According to DFT-LDA, GeO₃Zr₂ in P6̄m2 has a volume of 12.9 Å³/atom.
At the GGA-PBEsol level, Ge₃PtSe₃Te in P4/mmm (uniaxial strain ε = +2% along [110]) shows a volume of 21.0 Å³/atom.
At the PBE+D3(BJ) level, MoReSe4 in P-6m2 shows a volume of 19.3 Å³/atom.
According to PET-MAD-S 1.6 (machine-learned potential), rock-salt OSr has a volume of 17.2 Å³/atom. When it is measured, the volume is 14.99 Å³/atom (diffraction).
At the PET-OMAD-S (machine-learned potential) level, C₂Ge₂Si₃Ta in Cm shows a volume of 14.2 Å³/atom.
At the revTPSS level, HfO₄Sn in I4₁/a shows a volume of 11.3 Å³/atom.
At the PET-MAD-S 1.6 (machine-learned potential) level, Ba₂CaSe₆W in I4/m shows a volume of 28.5 Å³/atom.
According to GGA-PBEsol, C₂TaZr in P4/mmm has a volume of 11.7 Å³/atom.
According to GGA-PBEsol, Pd₅Pt₃ in Cmm2 (+2% biaxial strain parallel to (001)) has a volume of 15.0 Å³/atom.
At the DFT-LDA level, CGe₅Si₂ in P3m1 shows a volume of 18.6 Å³/atom.
At the PET-OMAD-S (machine-learned potential) level, CdO₂Zn in P3m1 (-1.5% biaxial strain parallel to (0001)) shows a volume of 13.6 Å³/atom.
At the r²SCAN level, GeO₃Si in Amm2 shows a volume of 11.5 Å³/atom.
At the GGA-PBEsol level, BaMnSb2 in I4/mmm (+1.5% uniaxial strain along [110]) shows a volume of 28.9 Å³/atom. In experiments on unstrained BaMnSb2 (I4/mmm), the volume is 31.22 Å³/atom (diffraction).
At the GGA-PBEsol level, BiNaS₂ in I4₁/amd (-2% biaxial strain parallel to (001)) shows a volume of 22.2 Å³/atom.
According to GGA-PBEsol, Al₂LaO₆Y in R32 (uniaxial strain ε = +2.4% along [112̄0]) has a volume of 10.6 Å³/atom.
At the GGA-PBE level, Ge₃Sn in R3m shows a volume of 27.0 Å³/atom.
At the GGA-PBEsol level, CN₃TiW₃ in P3m1 shows a volume of 10.1 Å³/atom.
At the TPSS level, AlGa₂P₂Sb in P3m1 shows a volume of 23.3 Å³/atom.
According to GGA-PBE, NaCl-type CdTe has a volume of 28.8 Å³/atom. As measured, CdTe (F-43m) has a volume of 34.01 Å³/atom (diffraction).
At the revPBE level, CoFeNi₃Pt₃ in P4̄m2 shows a volume of 13.3 Å³/atom.
According to rigid-ion Morse (force field), cubic SrTiO3 in Pm-3m (-0.8% biaxial strain in the (001) plane) has a volume of 12.0 Å³/atom. Measurements on unstrained SrTiO3 (Pm-3m) find a volume of 11.91 Å³/atom (diffraction).
According to PET-MAD-S 1.6 (machine-learned potential), Mo₂W₅ in I4/mmm (+2.4% biaxial strain parallel to (001)) has a volume of 16.4 Å³/atom.
At the GGA-PBE level, Mg₃O₇Zn₄ in R3m shows a volume of 12.3 Å³/atom.
At the DFT-LDA level, Br₆Cs₂Os in Fm3̄m shows a volume of 30.0 Å³/atom.